compound	space group	case	method	remark	result	experimental value
LiMgGaO3	Imm2	-	DFT-PBEsol	-	volume 9 Å³/atom	-
Ti2Ru2C3N	Cmmm, orthorhombic	in the unit cell of Ti2Nb2C3N	DFT (r2SCAN)	-	mean distance to the nearest neighbour 2.046 Å; mean distance from the Ru site to its 6 nearest neighbours 2.207 Å	-
FeNi2MgN	P4/mmm, tetragonal	-	MACE-MPA-0 (machine-learned potential)	-	highest zone-centre vibration of the computed cell 586.2 cm⁻¹	-
1T-NbSe2	-	+3.6% shear, axes [11-20] and [0001]	GFN1-xTB (tight binding)	-	lowest optical phonon at the zone centre (negative if imaginary) 103.8 cm⁻¹	-
Pt3Cd	P-6m2, hexagonal	-	DFT-PBEsol	-	volume 16 Å³/atom	-
RbCuS	I4/mmm, tetragonal	initial space group I-4m2	DFT-PBEsol	-	static dielectric constant 6	-
PbHfO3	R3m, rhombohedral	-	DFT-PBEsol	-	volume 14 Å³/atom	PbHfO3 (Pbam): volume 14.10 Å³/atom (100 K, diffraction)
Ca2SSe	P4/mmm, tetragonal	-	r2SCAN0	-	calculated band gap 4.2 eV	-
MgSe	R3m, rhombohedral	-	DFT (r2SCAN)	without LO-TO splitting	highest zone-center phonon frequency 329 cm-1	-
LaPdAs	F-43m	-	AM05	-	elastic constant C44 20.70 GPa; Poisson's ratio (Hill average) 0.370; longitudinal speed of sound in a polycrystal 4.102 km/s; transverse speed of sound in a polycrystal 1.865 km/s; elastic Debye temperature 219.1 K	-
Mg2Cd3S5	Imm2, orthorhombic	(100)-plane biaxial strain: -1%	hybrid DFT (HSE06)	-	calculated band gap 2.8 eV	-
RbLi2H3	Immm, orthorhombic	-	RPA@r2SCAN	-	formation energy -0.4 eV/atom	-
CaSn2Se3	Immm	-	DFT (r2SCAN)	-	calculated band gap 0.6 eV	-
Al4N3P	P-43m	+1.5% biaxial strain in the (001) plane	vdW-DF-cx	-	energy relative to the unstrained cell 3.404 meV/atom; mean in-plane stress, positive in tension 2.799 GPa	-
Ta2V2W3	R-3m	-	SevenNet-0 (machine-learned potential)	-	lowest optical phonon at the zone centre (negative if imaginary) 79.67 cm⁻¹	-
NaAlAsH	P63mc	on the lattice of NaAlPH	hybrid DFT (HSE06)	without LO-TO splitting	highest zone-center phonon frequency 1697 cm-1	-
Ru5Ir	P-62m, hexagonal	-	DFT (r2SCAN)	-	density 14.19 g/cm³; mean distance to the nearest neighbour 2.648 Å; lattice constant a 4.695 Å; lattice constant c 4.276 Å; mean distance from the Ir site to its 12 nearest neighbours 2.683 Å	-
LaAlTe2	Pm	-	hybrid DFT (HSE06)	-	volume 29 Å³/atom	-
MgZnCdSSe2	Cc, monoclinic	-	DFT-PBEsol	-	longitudinal speed of sound in a polycrystal 4.305 km/s; transverse speed of sound in a polycrystal 2.067 km/s; elastic Debye temperature 239.1 K	-
ZrTi2Pt3Si3	P3m1, trigonal	(0001)-plane biaxial strain: +1%	DFT (r2SCAN)	-	calculated band gap 1.1 eV	-
YPd2Al	P63/mmc	at 6 GPa	DFT-PBEsol	without LO-TO splitting	highest zone-center phonon frequency 316 cm-1	-
NbNiGe	I4/mmm, tetragonal	-	optB86b-vdW	-	formation energy -0.5 eV/atom	-
Ta2VAlN2	P4/nmm, tetragonal	-	WC	-	density of states within about 0.4 eV of the Fermi level 0.418 states/eV per atom	-
Sr4BrCl3I4	P1, triclinic	-	rVV10	-	mean distance from Cl to its 3 nearest neighbours 2.905 Å	-